Calculated properties

At the DFT-PBE level, FeCoC<sub>2</sub> [No. 26] shows an enthalpy of formation of 0.54 eV atom⁻¹.
According to DFT-r2SCAN, WNb<sub>2</sub>C<sub>3</sub> [No. 164] (under biaxial strain of +1% in the (0001) plane) has a DOS within ~0.2 eV of E<sub>F</sub> of 0.396 states/eV per atom.
According to WC, potarite (PdHg) (under biaxial strain of +3% in the (001) plane) has a computed band-gap energy of 0.00 eV.
At the DFT-PBEsol level, Cu<sub>7</sub>Zn [No. 10] (uniaxial strain ε = -3% along [100]) shows a DOS within ~0.2 eV of E<sub>F</sub> of 0.321 states/eV per atom and a uniaxial stress (+ tensile, − compressive) of -4.049 GPa.
At the HSE06@PBE level, monoclinic Li<sub>2</sub>ZrO<sub>3</sub> [No. 15] (under biaxial strain of +1% in the (001) plane) shows a computed minimum direct band gap of 5.849 eV. In experiments on unstrained Li2ZrO3 (C2/c), the smallest direct gap is 5.5 eV (powder, UV-vis diffuse reflectance).
According to DFT-r2SCAN, Al<sub>5</sub>P<sub>3</sub>AsSb [No. 160] has a directional harmonic mean hole mass ⟨1/m<sub>h</sub>*⟩⁻¹ of 0.291 m₀.
At the DFT-PBE level, ZrV<sub>2</sub>IrSi<sub>4</sub> [No. 6] shows a DOS within ~0.2 eV of E<sub>F</sub> of 0.547 states/eV per atom.
At the DFT-PBE level, ScYAl2O6 [P-3m1] shows a lattice constant a of 3.359 angstrom, a length of lattice vector c of 11.56 angstrom, a crystal density of 4.170 g cm⁻³, a mean nearest-neighbour distance of 1.937 angstrom, a d<sub>min</sub>(O–first shell) of 1.845 angstrom and a maximum first-shell bond length around oxygen of 1.939 angstrom.
At the DFT-r2SCAN level, K<sub>2</sub>SeBr<sub>6</sub> [No. 225] (uniaxial [111] strain of +2%, laterally clamped) (remark: doubtful) shows a directional harmonic mean hole mass ⟨1/m<sub>h</sub>*⟩⁻¹ of 1.110 m₀.
According to DFT-PBEsol, 4H-SiC has a lattice constant a of 3.085 angstrom, a length of lattice vector c of 10.10 angstrom, a crystal density of 3.199 g cm⁻³ and a mean nearest-neighbour distance of 1.889 angstrom. In experiments on it, a = 3.08 Å (4H, may contain about 1 at% Al, X-ray diffraction) and the density is 3.2 g/cm³ (4H).
At the PBE+D3(BJ) level, As [No. 229] shows a cell volume per atom of 18.2 Å³/atom. In the lab, As (R-3m) shows a volume of 21.53 Å³/atom (diffraction).
At the DFT-PBE level, V<sub>2</sub>PtNiSi<sub>4</sub> [No. 6] (remark: doubtful: it includes the strain energy of another functional's geometry) shows an enthalpy of formation of -0.32 eV atom⁻¹.